DFT results

compound, space group, system, theory, remark, result, experiment
SrTl2P2, P63/mmc, -, PET-OMAD-S (machine-learned potential), -, "single-crystal elastic constant C44 22.42 GPa; Poisson's ratio νH in the Hill approximation 0.257; polycrystalline longitudinal sound velocity 3.421 km s⁻¹; speed of sound (shear waves, polycrystal) 1.958 km s⁻¹; ΘD (elastic) 215.4 K", -
RbLi7O4, "P-43m, No. 215", -, HSE06, -, mean atomic volume 11 A^3/atom, -
ScTaO4, "P21/c, No. 14", -, PBEsol, -, "speed of sound (shear waves, polycrystal) 3.855 km s⁻¹; ΘD (elastic) 562.0 K", -
Cs2KRbAu2P2, Pm, -, HSE06, -, calculated Eg 1.4 eV, -
NaIn2GaCl4, "P2/m, No. 10", -, PBEsol, doubtful, average ε∞ 5.308; zero-frequency electronic refractive index (directional average) 2.304, -
Mg3ZrSc2Pd6, "Immm, No. 71", -, PET-OMAD-S (machine-learned potential), -, "Hill shear modulus 35.99 GPa; Hill-averaged Young's modulus 97.45 GPa; Poisson's ratio νH in the Hill approximation 0.354; polycrystalline longitudinal sound velocity 4.635 km s⁻¹; speed of sound (shear waves, polycrystal) 2.203 km s⁻¹; ΘD (elastic) 288.9 K", -
Cd2Zn3SSe4, Cm, -, LDA, -, mean atomic volume 23 A^3/atom, -
Sc2PBi, "P63/mmc, No. 194", "biaxial ε∥ = +0.5%, (11-20) plane", HSE06, -, lowest ω_opt(Γ) (< 0 if imaginary) 59.30 cm⁻¹, -
wurtzite-derived ZnSiN2, -, -, r²SCAN, -, unit-cell edge length a 5.235 Å; b lattice parameter 6.253 Å; c 5.022 Å; mass density 4.908 g cm⁻³; avg. NN distance rNN 1.812 Å; average distance from Si to its 4 nearest neighbors 1.745 Å, "a = 5.246, b = 6.28, c = 5.022 Å (powder XRD, on the paper's own axes)"
ScPd2Zn3, "P4mm, No. 99", -, r²SCAN, -, formation energy from the elements -0.5 eV/atom, -
W2IrRu, "I4/mmm, No. 139", -, vdW-DF-cx, -, lowest ω_opt(Γ) (< 0 if imaginary) 129.5 cm⁻¹, -
Tl4InBr3I2, C2/m, -, r²SCAN, -, electron effective mass 0.30 m₀, -
NbVWSi6, "Fmm2, No. 42", -, r2SCAN-L, doubtful: it includes the strain energy of another functional's geometry, formation energy from the elements -0.3 eV/atom, -
Pb3Sn2HgTe6, "C2/m, No. 12", -, MACE-MPA-0 (machine-learned potential), -, formation energy from the elements -0.3 eV/atom, -
PtNi, "R-3m, No. 166", -, GAM, -, lowest ω_opt(Γ) (< 0 if imaginary) 130.6 cm⁻¹, -
WMoS3Te, "P3m1, No. 156", -, LDA, -, calculated Eg 0.2 eV, -
RbAgBr2, "R-3m, No. 166", -, r²SCAN, -, mean atomic volume 31 A^3/atom, -
Ag4TiTe4, "I-42m, No. 121", -, HSE06, -, mean atomic volume 30 A^3/atom, -
Cu3Zn2Al, "Cmmm, No. 65", -, PBEsol, -, mean atomic volume 12 A^3/atom, -
Ti3AuAl2, "P4/mmm, No. 123", -, EAM (force field), without LO-TO splitting, maximum zone-center phonon frequency (no LO-TO splitting) 269 cm⁻¹, -
CsIrSe2, "P-3m1, No. 164", keeping the CsIrS2 lattice, r²SCAN, -, lowest ω_opt(Γ) (< 0 if imaginary) 69.73 cm⁻¹; average ε∞ 9.376; zero-frequency electronic refractive index (directional average) 3.062, -
Cs2Ag2ZrS3Se, "P1, No. 1", -, r²SCAN, doubtful, electron effective mass 0.61 m₀, -
Sc6CuAuIn4, "I4/mmm, No. 139", -, PBEsol, -, mean atomic volume 20 A^3/atom, -
Nb2Tl, "I4/mmm, No. 139", -, HSE06, -, "single-crystal elastic constant C13 94.53 GPa; single-crystal elastic constant C33 200.0 GPa; single-crystal elastic constant C44 99.54 GPa; Poisson's ratio νH in the Hill approximation 0.265; polycrystalline longitudinal sound velocity 4.776 km s⁻¹; speed of sound (shear waves, polycrystal) 2.700 km s⁻¹", -
H3SBr, R3m, -3% uniaxial strain along [1-100], optB88-vdW, -, strain energy 0.968 meV/atom; uniaxial normal stress (compression negative) -0.639 GPa, -
2H-TaS2, -, "biaxial ε∥ = +1.5%, (0001) plane", HSEsol, -, calculated Eg 0.0 eV, -
wurtzite GaP, P63mc, -, r²SCAN, -, unit-cell edge length a 3.840 Å; c 6.335 Å; mass density 4.134 g cm⁻³; avg. NN distance rNN 2.357 Å; min. P–1NN distance 2.357 Å; first-shell P bond distance (max.) 2.367 Å, "GaP (P63mc): a = 3.842, c = 6.335 Å (nanostructure, synchrotron X-ray diffraction); GaP (zincblende, F-43m): density 4.129 g/cm³"
Al5P3Se3, "Pmm2, No. 25", -, r²SCAN, -, hole effective mass (harmonic mean over directions) 0.839 m₀, -
CaMgBiCl, R-3m, -, PET-OMAD-S+D3(BJ) (machine-learned potential), -, bulk modulus K 42 GPa, -
LiRuBr6, "R-3, No. 148", -, r²SCAN, not the ground state, magnetization M 0.4 μB/atom, -
Ca3N2, "C2/m, No. 12", -, PET-MAD-S 1.6 (machine-learned potential), -, formation energy from the elements -0.9 eV/atom, "Ca3N2 (Ia-3): formation enthalpy -439.7 kJ/mol (powder, high-temperature oxide melt drop solution calorimetry)"
Zr3Hf2TiGe2Si, Amm2, -, r²SCAN, -, density of electronic states g(E) within roughly 0.4 eV on either side of the Fermi level 0.585 states/eV per atom; largest normal-mode wavenumber at the simulation cell's Brillouin-zone center 427.8 cm⁻¹; ΔH_mix relative to Zr3Ti3Ge2Si (P-62m) and Zr3Hf3Ge2Si (P-62m) 6.529 meV/atom, -